Within GW (G0W0@PBEsol), Cu4 S6 Si1 Sn1 (Cm) ((001) biaxial strain, ε_∥ = -3.6%, ε_⊥ = 0) is found to have a calculated smallest direct gap of 1.094 eV. As measured, unstrained Cu2Sn0.5Si0.5S3 (alloy, Cc) has a band gap of 1.4 eV.
2H-WS2 (P63/mmc) (at 3 GPa) was studied in DFT (LDA), where its calculated smallest direct gap equals 1.947 eV. In the lab, WS2 (P63/mmc) at ambient pressure shows a smallest direct gap of 1.97 eV (spectroscopic ellipsometry).
Within B3PW91, As3 Ga6 P2 Sb1 (P-4m2) (biaxial ε_∥ = +3%, (001) plane) is found to have a calculated smallest direct gap of 1.290 eV.
Cu1 Lu1 O2 (R-3m) (biaxial ε_∥ = +1%, (10-10) plane) was studied in DFT-PBEsol, where its calculated smallest direct gap equals 2.675 eV.
Within SOGGA11-X, Ba2 Br1 In1 O3 (P4/nmm) ((001) biaxial strain, ε_∥ = +2%, ε_⊥ = 0) is found to have a calculated smallest direct gap of 5.437 eV.
Within DFT (LDA), Al3 As2 P1 (I-4m2) is found to have a calculated smallest direct gap of 1.760 eV.
ordered SrSe0.5Te0.5 (R3m) was studied in DFT-HSE06, where its calculated smallest direct gap equals 3.058 eV.
Al1 In1 S3 (C2/m) was studied in HSE06+D3(BJ), where its calculated smallest direct gap equals 2.537 eV, its shear modulus (Hill average) equals 18.17 GPa, its Young's modulus (Hill average) equals 46.58 GPa and its Poisson's ratio (Hill average) equals 0.282.
C3 Si2 Ti1 (I-4m2) ([001] axis strained uniaxially by +1.5%) was studied in DFT-PBEsol, where its calculated smallest direct gap equals 0.761 eV.
Cl1 Li2 Na1 Se1 (I4mm) was studied in RS-DDH, where its calculated smallest direct gap equals 4.841 eV.
Within mBEEF, BaMgPH (P3m1) is found to have a calculated smallest direct gap of 2.982 eV.
Within TASK, Al2 S1 Se2 (I41md) is found to have a calculated smallest direct gap of 4.109 eV.
C1 O1 Se1 (R3m) (at the lattice parameters of COS) was studied in HSE06+D3, where its calculated smallest direct gap equals 5.292 eV.
As2 B3 In1 Sb2 (P-4m2) (at the lattice parameters of InB3P2Sb2) was studied in DFT-HSE06, where its calculated smallest direct gap equals 0.510 eV.
ordered Ba0.25Ca0.75O (Cmmm) (at the lattice parameters of BaSr3O4) was studied in r2SCAN+rVV10, where its calculated smallest direct gap equals 3.447 eV.
Within RS-DDH, Cl6 Sr1 Th1 (R-3) is found to have a calculated smallest direct gap of 8.252 eV.
Within DFT-HSE06, wurtzite cadmium(II) sulfide (P63mc) ([0001] axis strained uniaxially by +2%) is found to have a calculated smallest direct gap of 2.140 eV. When unstrained CdS (wurtzite, P63mc) is measured, the band gap is 2.42 eV (at Γ).
Within DFT-HSE06, α-molybdic oxide (Pnma) is found to have a calculated smallest direct gap of 4.232 eV. Measurements on MoO3 (orthorhombic alpha-MoO3, Pnma) find a smallest direct gap of 3.2 eV (nanostructure, diffuse reflectance spectroscopy).
Cd2 P3 Sb1 Sn2 (C2) ((010) biaxial strain, ε_∥ = +4.5%, ε_⊥ = 0) was studied in HISS, where its calculated smallest direct gap equals 0.705 eV, its energy relative to the unstrained cell equals 44.10 meV/atom and its mean in-plane stress, positive in tension equals 5.278 GPa.
Within DFT-HSE06, AgAlSe2 (P3m1) is found to have a calculated smallest direct gap of 1.989 eV. Experiment gives AgAlSe2 (I-42d) a band gap of 2.55 eV.
Within revTPSS, ordered AlAs0.25Sb0.75 (Amm2) is found to have a calculated smallest direct gap of 0.622 eV.
Within DFT-HSE06, Al5 As1 P1 Sb3 (Imm2) is found to have a calculated smallest direct gap of 1.581 eV.
Within r2SCANh, Br6 Cd1 Cs2 Sn1 (Fm-3m) is found to have a calculated smallest direct gap of 2.818 eV.
rubidium hexafluorotantalate(V) (RbTaF6) (Fm-3m) (+2% [001] uniaxial strain, lateral dimensions fixed) was studied in r2SCAN+D3(BJ)-ATM, where its calculated smallest direct gap equals 7.263 eV.
La3 S8 Y1 (P1) was studied in DFT-HSE06, where its calculated smallest direct gap equals 2.946 eV.
Mo1 Se2 Te6 W3 (P3m1) ([1-100] axis strained uniaxially by -1.2%) was studied in optB88-vdW, where its calculated smallest direct gap equals 0.371 eV.
Within HISS, silver tetrathiophosphate (Ag3PS4) (I-42m) is found to have a calculated smallest direct gap of 3.124 eV. Experimentally, Ag3PS4 (Pmn21) has a band gap of 2.43 eV (powder, diffuse reflectance).
cubic inverse perovskite Ca3GeO was studied in DFT-HSE06, where its calculated smallest direct gap equals 0.530 eV. Measurements on Ca3GeO (Imma) find an optical gap of 0.8 eV (from a Tauc plot for a direct gap, at room temperature, by diffuse reflectance, on a pressed powder).
Within rev-vdW-DF2, Ge1 H2 S1 (Cm) is found to have a calculated smallest direct gap of 2.663 eV.
Within DD-RSH-CAM+SOC, C4 O4 Os1 (Ibam) is found to have a calculated smallest direct gap of 4.543 eV.
Within evGW0@PBEsol, Al1 In1 N4 Sc2 (P2/m) ([100] axis strained uniaxially by +2.4%) is found to have a calculated smallest direct gap of 3.012 eV.
Within DFT-r2SCAN, ordered K0.5Rb0.5Au (P4/mmm) is found to have a calculated smallest direct gap of 1.591 eV.